Simulation summary

Br1 Sb1 Te1 (P3m1) | MACE-MPA-0+D3(BJ) (machine-learned potential) | cell volume per atom: 33.8 Å³ per atom
Sr2CuO2ClI (I4mm) | PET-OMat-S (machine-learned potential) | cell volume per atom: 21.4 Å³ per atom
I2 Pb3 S1 Se1 (Cm) | r2SCAN | cell volume per atom: 36.5 Å³ per atom
Cu1 P1 Si1 Zr1 (P4/nmm) | GAM | cell volume per atom: 14.1 Å³ per atom
Ga6 S3 Se2 Te1 (P3m1) | rev-vdW-DF2 | cell volume per atom: 24.2 Å³ per atom
ordered Hf₀.₂₅Ti₀.₇₅Si (Pmmm) | PBEsol | cell volume per atom: 14.9 Å³ per atom
Au1 Sn1 Zr1 (Pnma) | r2SCAN | cell volume per atom: 20.8 Å³ per atom
Pb2SnSTe2 (I4/mmm) | SevenNet-0 (machine-learned potential) | cell volume per atom: 32.3 Å³ per atom
I4 Te1 (I4₁/amd) | r²SCAN+D3(BJ) | cell volume per atom: 42.7 Å³ per atom
AlNbO4 (Cmcm) | PBEsol | cell volume per atom: 11.8 Å³ per atom
Co1 Ir6 Si7 (P4/mmm) | PBEsol | cell volume per atom: 12.7 Å³ per atom
hexagonal YSi₂ | r²SCAN-L | cell volume per atom: 19.0 Å³ per atom; vs expt.: volume = 17.53 Å³/atom (diffraction)
Al2 Co2 Ir1 Mn2 Pd1 (P4mm) | PBEsol | cell volume per atom: 12.7 Å³ per atom
Cu8 Pd1 (I4/mmm), uniaxial [001] strain of +2.4% | PET-OMAD-S (machine-learned potential) | cell volume per atom: 11.8 Å³ per atom
P5 Y1 (P2₁/m), uniaxial [100] strain of +3% | r2SCAN | cell volume per atom: 20.8 Å³ per atom
Mg2 Ni2 Si3 (C2/m) | r2SCAN | cell volume per atom: 13.9 Å³ per atom
ordered Sn₀.₂Ge₀.₈S (Immm) | r2SCAN | cell volume per atom: 20.6 Å³ per atom
Nb7 Ta4 (P1̄), 12 GPa | PET-OMat-S (machine-learned potential) | cell volume per atom: 17.2 Å³ per atom
Al1 C2 Hf4 Se1 (P6̄m2), -0.75% (0001) biaxial strain | PBEsol | cell volume per atom: 15.7 Å³ per atom
Mg1 Se4 Sn2 Sr1 (Imma), ordered Imma structure with 46% unlike-atom pairs | PET-OMAD-S (machine-learned potential) | cell volume per atom: 26.1 Å³ per atom
Zr2Ta2NbCo (C2/m), +1% uniaxial strain along [001] | r2SCAN | cell volume per atom: 18.7 Å³ per atom
Ge1 Pb1 Si1 (P3̄m1) | HSE06 | cell volume per atom: 26.5 Å³ per atom
Hf1 Se2 Te2 Zr1 (P3̄m1), +1% (0001) biaxial strain | r²SCAN+D3(BJ) | cell volume per atom: 28.5 Å³ per atom
Ge3Si3C8 (R3m) | r2SCAN | cell volume per atom: 10.5 Å³ per atom
Mg4 Pd1 Rh1 (Cmmm) | vdW-DF3-opt2 | cell volume per atom: 17.4 Å³ per atom
Co1 Sn1 (C2/m) | MACE-MPA-0 (machine-learned potential) | cell volume per atom: 16.4 Å³ per atom
C4 Ta1 Ti2 W1 (C2/m) | PBEsol | cell volume per atom: 10.2 Å³ per atom
Ge1 Ni7 (P6̄m2), +1.2% (0001) biaxial strain | HISS (remark: doubtful: the cell isn't fully relaxed) | cell volume per atom: 12.3 Å³ per atom
Ga1 Mg1 Pd4 Zn2 (Amm2) | r2SCAN | cell volume per atom: 14.5 Å³ per atom
In3 S6 Sc1 (R3̄), +0.5% (101̄0) biaxial strain | r2SCAN | cell volume per atom: 22.1 Å³ per atom
Mo3 Nb1 S1 Se7 (Pm) | GFN1-xTB (tight binding) (remark: doubtful: it relaxed to a cell whose proportions differ from the given one's by over 8%) | cell volume per atom: 19.0 Å³ per atom
Bi1 P3 Rh4 S4 (R3), ordered P1 structure with 50% unlike-atom pairs | r2SCAN | cell volume per atom: 16.4 Å³ per atom